{"formula": "Ba₂O₄Sc", "sg": "I4/mmm, tetragonal", "xc": "r2SCAN meta-GGA", "compression modulus [GPa]": 96}
{"formula": "(331)-oriented InP surface", "xc": "r²SCAN+rVV10", "remark": "may be polar", "surface formation energy [J m⁻²]": 1.1, "experiment": "InP (F-43m): surface energy 0.86 J/m² ((110) face, fracture surface energy)"}
{"formula": "Gd₂HfO₅", "sg": "Cmcm, orthorhombic", "case": "ion: Cu, by: interstitial, directions: 1", "xc": "a learned potential (on structures that it relaxed and DFT didn't)", "MLFF-predicted migration energy Em of Cu_i along the easiest route [eV]": 1.309}
{"formula": "Cd₂CuInSe₄", "sg": "I4̄2m, tetragonal", "xc": "r2SCAN meta-GGA", "total magnetic moment per atom [Bohr magnetons per atom]": 0.0}
{"formula": "Ti4TaAl3", "sg": "I4/mcm", "case": "(321) surface", "xc": "r2SCAN meta-GGA", "surface formation energy [J m⁻²]": 2.1}
{"formula": "Cs2AgNbS4", "sg": "Fddd", "xc": "r²SCAN+rVV10", "compression modulus [GPa]": 19}
{"formula": "(110)-oriented ordered MgSn₀.₅Ge₀.₅Sb₀.₀₆₂₅P₁.₉₃₇₅ surface", "sg": "P1, triclinic", "xc": "r2SCAN meta-GGA", "remark": "may be polar", "surface formation energy [J m⁻²]": 0.9}
{"formula": "B₂S₄Sr", "sg": "R3̄, rhombohedral", "xc": "r2SCAN meta-GGA", "atomic volume [A^3/atom]": 23, "experiment": "volume 21.93 Å³/atom (diffraction)"}
{"formula": "Br₃CdCs", "sg": "P6₃/mmc, hexagonal", "case": "start: r²SCAN", "xc": "G₀W₀@r²SCAN", "lowest direct QP gap from one-shot GW starting from r2SCAN [eV]": 5.19, "lowest direct bandgap relative to the fundamental bandgap (one-shot GW from r2SCAN) [eV]": 0.00, "experiment": "optical gap 4.1 eV (experimental value quoted from earlier work)"}
{"formula": "BiFeRa₂S₅", "sg": "Pnma, orthorhombic", "xc": "r²SCAN+rVV10", "largest site-resolved magnetic moment [μB]": 3.49, "μ_0M_s [T]": 0.00, "magnetic energy difference ΔE = E_other − EFM (lowest-energy other order) [meV per magnetic atom]": -11}
{"formula": "AuBi₆Pd₃Sb₂", "sg": "R3̄, rhombohedral", "xc": "r²SCAN+rVV10", "volumetric mass density [g/cm³]": 10.99, "formation energy with respect to competing phases [meV per atom]": 26, "cohesive energy of the solid [eV atom⁻¹]": 3.35, "electronic density of states at the Fermi level N(EF) [per eV per atom]": 0.39}
{"formula": "Th3Rh7Be2", "sg": "R-3m", "case": "neutral Th vacancy, Th-rich", "xc": "r2SCAN meta-GGA", "formation enthalpy [eV]": 1.1}
{"formula": "ThAu2In", "sg": "Fm-3m", "xc": "DFT (PBEsol)", "total magnetic moment per atom [Bohr magnetons per atom]": 0.0}
{"formula": "Fe₉HfZr₂", "sg": "R3̄m, rhombohedral", "xc": "r2SCAN meta-GGA", "G-modulus [GPa]": 87, "Young's modulus E [GPa]": 220}
{"formula": "HoRhSb", "sg": "Pnma", "case": "(201) surface", "xc": "RPBE", "RPBE molecular adsorption energy of N₂ [eV]": -0.71}
{"formula": "(112)-oriented ordered Mg₀.₅Cd₀.₅Te surface", "sg": "P4̄m2, tetragonal", "xc": "r2SCAN meta-GGA", "IP [eV]": 5.8}
{"formula": "Hf₃Se₄", "sg": "P6₃/m, hexagonal", "xc": "r²SCAN+rVV10", "G-modulus [GPa]": 41, "Young's modulus E [GPa]": 103}
{"formula": "ordered InSb₀.₅As₀.₅", "sg": "P4̄m2, tetragonal", "case": "Si incorporated on the Sb sublattice", "xc": "the study of a defect (r²SCAN+rVV10, against HSE06's band edges)", "defect formation energy for a midgap Fermi level, minimized over the allowed atomic chemical potentials [eV]": 0.83}
{"formula": "Ni₂Sn", "sg": "P6₃/mmc, hexagonal", "xc": "r2SCAN meta-GGA", "volumetric mass density [g/cm³]": 9.61, "formation energy with respect to competing phases [meV per atom]": 84, "cohesive energy of the solid [eV atom⁻¹]": 4.28, "electronic density of states at the Fermi level N(EF) [per eV per atom]": 0.60}
{"formula": "(001)-oriented Ruddlesden-Popper Ca₃O₇Ti₂ surface", "xc": "r2SCAN meta-GGA", "surface formation energy [J m⁻²]": 1.1}
{"formula": "CdDyRbSe₃", "sg": "Cmcm, orthorhombic", "xc": "HSE06 hybrid DFT", "remark": "4f levels left out", "calculated Eg^dir [eV]": 3.00, "calculated SOC-corrected band gap [eV]": 2.88}
{"formula": "CuOSc₃", "sg": "R3̄c, rhombohedral", "xc": "r²SCAN+rVV10", "formation energy from the elements [eV atom⁻¹]": -1.5}
{"formula": "pyrite-type ZnSe2", "sg": "Pa-3", "xc": "DFT-LDA", "formation energy from the elements [eV atom⁻¹]": -0.3}
{"formula": "Cu₆GeZn", "sg": "P6̄m2, hexagonal", "xc": "optB86b-vdW", "volumetric mass density [g/cm³]": 8.74, "formation energy with respect to competing phases [meV per atom]": 3, "electronic density of states at the Fermi level N(EF) [per eV per atom]": 0.31}
{"formula": "Be2TeSe", "sg": "I-42d", "xc": "r²SCAN+rVV10", "formation energy from the elements [eV atom⁻¹]": -0.7}
{"formula": "(001)-oriented ordered AgGaTe₀.₅Se₁.₅ surface", "sg": "C2, monoclinic", "xc": "r2SCAN meta-GGA", "surface formation energy [J m⁻²]": 0.3}
{"formula": "AsBCa₃O₃", "sg": "P6₃/mmc, hexagonal", "xc": "r²SCAN+rVV10", "atomic volume [A^3/atom]": 17}
{"formula": "NPd₁₆", "sg": "Im3̄m, cubic", "xc": "r2SCAN meta-GGA", "remark": "the magnetic order is undecided", "total magnetic moment per atom [Bohr magnetons per atom]": 0.2}
{"formula": "Ti2NbMo2", "sg": "R-3m", "case": "(10-11) surface", "xc": "r2SCAN meta-GGA", "work function φ [eV]": 3.4}
{"formula": "Ho2Mo2C3", "sg": "C2/m", "xc": "r2SCAN meta-GGA", "compression modulus [GPa]": 170}
{"formula": "(113̄)-oriented Si₄Ti₃Zr₂ surface", "sg": "P2₁/c, monoclinic", "xc": "r2SCAN meta-GGA", "surface formation energy [J m⁻²]": 2.2}
{"formula": "ZnNiP2O7", "sg": "P21/c", "xc": "r²SCAN+U", "atomic volume [A^3/atom]": 11}